Q: What does DFT (PBE) give for KLiNb2O6 (R32)?
A: The formation energy is -2.51 eV/atom.

Task: estimate the DFT (PBE) result for ordered Ta₀.₅Nb₀.₅N (P321, no. 150).
Answer: calculated band gap 0.00 eV

As measured, unstrained F2Fe (P42/mnm) has an ordered moment of 4 μB (for Fe, 23 K).
Q: What does DFT (PBE) give for rutile F₂Fe (P4₂/mnm, no. 136) (using the ZnF₂ cell parameters)?
A: The density of states within about 0.2 eV of the Fermi level is 0.976 states/eV per atom, the spin polarisation near the Fermi level is -100 % and the largest spin moment on one atom is 3.575 μB.

Experiment gives MnO (R-3m) a = 4.45 Å (NaCl type, rhombohedrally distorted). Experiment gives MnO (Fm-3m) a density of 5.37 g/cm³ (296 K).
Task: estimate the DFT (PBEsol) result for MnO (R-3m, no. 166).
Answer: lattice constant a 3.147 Å, lattice constant c 7.284 Å, density 5.658 g/cm³ and mean distance to the nearest neighbour 2.185 Å

Q: What does DFT (PBEsol) give for ordered Sn₀.₅Ge₀.₅ (P6₃/mmc, no. 194) (P = 4.5 GPa) (remark: doubtful: it includes the strain energy of another functional's geometry)?
A: The enthalpy relative to the zinc blende structure is -29.36 meV/atom.

Task: estimate the TPSS result for MgCr6Al2GaAs3 (P-6m2) (+1% biaxial strain in the (0001) plane, other dimensions held).
Answer: density of states within about 0.4 eV of the Fermi level 0.705 states/eV per atom

Q: What does PET-OMat-S (machine-learned potential) give for BaLi2 (P6/mmm) (remark: without LO-TO splitting)?
A: The highest zone-center phonon is 265 cm-1.

As measured, ZrCr2 (P63/mmc) has a volume of 15.54 Å³/atom (diffraction).
Task: estimate the PET-OMat-S (machine-learned potential) result for C14 ZrCr2 (P63/mmc).
Answer: volume 15.1 Å³/atom